Calculated properties

Task: estimate the BLYP result for MoRu3Si3Ti2 (No. 38).
Answer: calculated band gap 0.00 eV

Q: What does DFT-PBE give for a sheet of GeSc2Se2Te2 (remark: doubtful)?
A: The electron affinity (EA) is 4.82 eV.

Task: estimate the spline MEAM (force field) result for silicon-III.
Answer: VRH shear modulus G 83.14 GPa, E_VRH 213.5 GPa, energy relative to the C2/m phase 24.96 meV/atom, ν (Hill average) 0.284, Vickers hardness predicted by an empirical model 12.55 GPa and polycrystalline longitudinal sound velocity 10.08 km s⁻¹
In the lab, Si (Fd-3m) shows a shear modulus of 66.5 GPa and a microindentation hardness of 11.27 GPa. In the lab, Si (amorphous) shows a Poisson's ratio of 0.22 (298 K). In the lab, Si (cubic, Fd-3m) shows a longitudinal speed of sound of 9 km/s. In the lab, Si (phase not stated) shows a Young's modulus of 160 GPa (membrane material).

Q: What does PBE0 give for β-copper(I) bromide?
A: The calculated band gap is 2.05 eV.
When CuBr (F-43m) is measured, the band gap is 3.08 eV (direct).

Q: What does DFT-HSE06 give for tetragonal perovskite PTO?
A: The calculated E_g^dir is 3.693 eV.

Task: estimate the PET-OMAD-S (machine-learned potential) result for CdS4TeZn4 (No. 160) (-2% biaxial strain in the (0001) plane).
Answer: mean atomic volume 21.4 A^3/atom

Task: estimate the WC result for N4Ta2VZr (No. 65) (at 3 GPa).
Answer: mean atomic volume 10.3 A^3/atom

Task: estimate the MACE-MPA-0 (machine-learned potential) result for HfCo6Ge4Si2 (P-6m2) (+1% biaxial strain in the (11-20) plane).
Answer: E_strain 3.045 meV/atom and average in-plane stress (tensile positive) 3.704 GPa

Q: What does DFT-r2SCAN give for Co2NiPtSi4 (No. 6) (+2.4% uniaxial strain along [010])?
A: The longest Ni bond length in the first coordination shell is 2.834 angstrom and the average lateral strain is -0.751 %.

Q: What does DFT-PBEsol give for Ba3ZnP2Se (P4/mmm) (on the lattice of Ba3ZnP2S) (remark: doubtful: the gap is so narrow that the bands may be crossed or inverted)?
A: The calculated band gap is 0.13 eV.

Q: What does DFT (LDA) give for spinel cadmium aluminate (-1.6% uniaxial strain along [001])?
A: The average electron effective mass is 0.31 m_0.

Q: What does PET-OMAD-S (machine-learned potential) give for CHfMoN (No. 156)?
A: The bulk modulus B is 276 GPa.

Q: What does DFT (LDA) give for Co3Fe4Ni (No. 65) (-0.5% biaxial strain in the (001) plane)?
A: The total magnetic moment per atom is 2.00 μ_B/atom.

Q: What does DFT-PBE give for Hf3ZrO8 (P-4m2) (+3% biaxial strain in the (110) plane)?
A: The average electron effective mass is 1.05 m_0.

Q: What does r2SCAN+D3(BJ) give for a 2D sheet of Ge2P2Te (-2.4% biaxial strain in its plane)?
A: The electron work function is 5.00 eV.

Q: What does DFT-PBEsol give for CaTiO3 (Pm-3m) (on the lattice of PbTiO3)?
A: The lowest zone-centre optic mode frequency (negative when imaginary) is -180.9 cm-1, the average high-frequency dielectric constant is 6.398, the directionally averaged long-wavelength refractive index is 2.530 and the birefringence Δn (n_e − n_o) is 0.000.
As measured, unstrained CaTiO3 (Pnma) has an electronic permittivity of 5.7 (single crystal, infrared reflectivity fit). As measured, unstrained CaTiO3 (perovskite, Pnma) has a refractive index of 2.34 (at 589 nm) and a size of the birefringence of 0.017 (at 589 nm).